DFT results

With PBE, we obtain for the (100) face of ordered SrZr0.5Ti0.5O3 [I4/m, No. 87] (5.7 Å film) a mean distance to the nearest neighbour of 2.024 Å, a distance between the film's outermost nuclei of 4.818 Å and a shortest distance between two atoms of 1.776 Å.

Calculations on a two-dimensional structure of Sn2HfSe6 [C2/m, No. 12] (2 layers) with PBE yield an electron affinity of 5.6 eV.

With r2SCAN, we obtain for Pb3Si2GeC6 [P31m] a mean electron effective mass of 0.13 electron masses.

With PBEsol, we obtain for anti-Ruddlesden-Popper Sr4Sb2O [I4/mmm] a lowest optical phonon at the zone centre (negative if imaginary) of -40.73 cm⁻¹.

With LAK, we obtain for the (100) face of Al2GaSb3 [Imm2, No. 44] (8.7 Å film) a calculated band gap of 1.0 eV.

With revPBE, we obtain for a two-dimensional structure of tantalum diselenide (TaSe2) a work function of 4.5 eV.

Calculations on the (100) face of ordered Hf0.25Zr0.25Ti0.5N [I4/mmm, No. 139] (4.4 Å film) with PBE (remark: doubtful: it includes the strain energy of another functional's geometry) yield a surface energy of 1.4 J/m².

Measurements on SiC (F-43m) find a formation enthalpy of -62.7 kJ/mol (3C, 298 K). Calculations on 3C-silicon carbide with PBE (remark: doubtful: it includes the strain energy of another functional's geometry) yield a formation energy of -0.2 eV per atom.

Calculations on the (11-20) face of IGZO (InGaZnO4) [R3m, No. 160] (5.0 Å film) with PBEsol yield an ionization potential of 5.9 eV.

With PET-OMat-S (machine-learned potential), we obtain for S substituting for N in Mg2SnSiN4 [I-4] (1 in 20) a substitution energy of 0.8 eV.

With r²SCAN+rVV10, we obtain for In16O23N [P1, No. 1] a largest spin moment on one atom of 0.670 μB.

Calculations on Sn3S2Se4 [P3m1, No. 156] with PBE+D3(BJ) yield a shear modulus (Hill average) of 21.07 GPa, a Young's modulus (Hill average) of 52.70 GPa, an elastic constant C11 of 110.6 GPa and an elastic constant C12 of 30.22 GPa.

Calculations on the (100) surface of BaFe2P2 [I4/mmm] (7.6 Å film) with PBEsol (remark: doubtful) yield a density of states within about 0.2 eV of the Fermi level of 1.254 states/eV per atom.

In experiments on MgSiN2 (Pna21), the smallest direct gap is 6.35 eV (film, optical transmittance). With PBEsol, we obtain for the (110) face of chalcopyrite magnesium silicon nitride (6.5 Å film) a calculated smallest direct gap of 2.676 eV.

With SevenNet-0 (machine-learned potential), we obtain for the (110) surface of SrCu2Sb2 [P4/nmm] (9.0 Å film) a surface energy of 0.4 J/m².

With PBEsol, we obtain for the (010) face of MnCrAs2 [Pmc21, No. 26] (6.1 Å film) a work function of 3.9 eV.